First-principles data

crystal  symmetry  case  experimental value  method  remark  result
Sc2Te3  R-3c  -  -  MACE-MPA-0 (machine-learned potential)  -  isotropic shear modulus μ (Hill approximation) 21.08 GPa; Hill Young's modulus EH 54.73 GPa; elastic stiffness coefficient c11 67.40 GPa; elastic stiffness coefficient c12 28.26 GPa; elastic stiffness coefficient c13 35.14 GPa; elastic stiffness coefficient c33 76.72 GPa
RbBrF2  R-3m  -  -  SevenNet-l3i5 (machine-learned potential)  doubtful: it relaxed to a cell whose proportions differ from the given one's by over 8%  wavenumber of the lowest-lying optical phonon at the Brillouin zone centre (negative if imaginary) 56.13 cm-1
ZnMn  P4/mmm  all spins aligned parallel  ZnMn (Pm-3m): volume 14.47 Å³/atom (diffraction)  LDA  -  volume per atom 11.9 Å³ per atom
CsNa2AsSe4  I-42m  -  -  PBEsol  -  ΘD (elastic) 139.4 K